{"formula": "ordered In0.2Ga0.6Al0.2P0.6As0.4", "sg": "C222", "xc": "M06-2X", "calculated electronic band gap [eV]": 4.13}
{"formula": "CoAu2AgIn", "sg": "P3m1", "case": "(11-20) facet, t_film = 4.3 Å", "xc": "DFT-HSE06", "calculated electronic band gap [eV]": 0.00}
{"formula": "zinc diarsenide", "sg": "Pna21", "measured": "ZnAs2 (P21/c): band gap = 0.98 eV (300 K, exciton line in transmission plus binding energy)", "xc": "B1WC", "calculated electronic band gap [eV]": 1.81}
{"formula": "B19 VPt", "sg": "Pmma", "case": "(001) surface, 9.5 Å film", "xc": "rev-vdW-DF2", "calculated electronic band gap [eV]": 0.00}
{"formula": "MgCd2O3", "sg": "Cc", "xc": "evGW0@r²SCAN", "calculated electronic band gap [eV]": 1.91}
{"formula": "CoNiB2", "sg": "C2/m", "xc": "LAK", "calculated electronic band gap [eV]": 0.00}
{"formula": "Ti4SiC2", "sg": "Cmcm", "xc": "HSEsol", "calculated electronic band gap [eV]": 0.00}
{"formula": "Lu4Te3SO3", "sg": "C2", "xc": "DFT-HSE06", "calculated electronic band gap [eV]": 1.11}